compound & symmetry & system & observed & theory & remark & result \\
\hline
Ra3MoO6 & Fm-3m & - & - & MPB, on r²SCAN with the gap of HSE06 & - & least pitch of two waveguides at 450 nm 657 nm \\
rhombohedral Bi$_2$GeTe$_4$ & R3m, #160 & - & - & r²SCAN+rVV10 & - & bulk modulus 31 GPa \\
tetragonal Ca$_2$FeO$_3$Br & P4/nmm, #129 & - & - & r2SCAN meta-GGA & - & density 3.97 g/cm³; energy above competing phases -3 meV/atom; cohesive energy 5.19 eV/atom \\
hexagonal KCrO$_2$ (potassium chromite) & P6$_3$/mmc, #194 & temperature: 300, mass of: K, mass: 6.9 & - & Boltzmann equation in r²SCAN+U, with K's mass set to 6.9 & without scattering by spins & lattice thermal conductivity along b at 300 K by the Boltzmann equation in r2SCAN+U, with one element's mass changed 40.15 W/(m K); lattice thermal conductivity along c at 300 K by the Boltzmann equation in r2SCAN+U, with one element's mass changed 10.06 W/(m K) \\
orthorhombic Ho$_3$GaS$_6$ & Cmc2$_1$, #36 & - & - & r2SCAN meta-GGA & - & density 5.59 g/cm³; energy above competing phases -6 meV/atom \\
orthorhombic K$_2$SiAs$_2$ & Ibam, #72 & - & - & r2SCAN meta-GGA & - & energy of formation -0.59 eV/atom \\
monoclinic iron germanide & - & - & - & r2SCAN meta-GGA & - & energy of formation 0.03 eV/atom \\
orthorhombic RbY(SeO$_3$)$_2$ & Pnma, #62 & - & volume 17.33 Å³/atom (298 K, diffraction) & r2SCAN meta-GGA & - & volume 17.6 Å³/atom \\
monoclinic Zn$_2$HfO$_4$ & C2/m, #12 & - & - & HSE06 hybrid DFT & - & calculated least direct gap 4.55 eV; calculated band gap with spin-orbit coupling 4.53 eV; density 6.86 g/cm³; energy above competing phases 56 meV/atom \\
monoclinic InGa$_3$N$_4$ & Cm, #8 & (10$\bar{1}$) surface plane & - & r2SCAN meta-GGA & - & surface energy 1.64 J/m2 \\
HgBeTe2 & I-42d & - & - & HSE06 hybrid DFT & - & volume 27.9 Å³/atom \\
BaYCuTe3 & Cmcm & - & - & r²SCAN+rVV10 & - & lattice thermal conductivity in its best direction at 300 K by the Boltzmann equation in r2SCAN 2.53 W/(m K) \\